## LaBiAl2O6 (P-3m1)
r2SCAN meta-GGA results
remark: doubtful: it includes the strain energy of another functional's geometry
energy of formation: -2.74 eV/atom

## C5H4N2O2 (P21/m), at p = 4 GPa
vdW-DF3-opt1 results
volume: 7.9 Å³/atom
observed: C5H4N2O2 (P21/m) at ambient pressure: volume 10.17 Å³/atom (293 K, diffraction)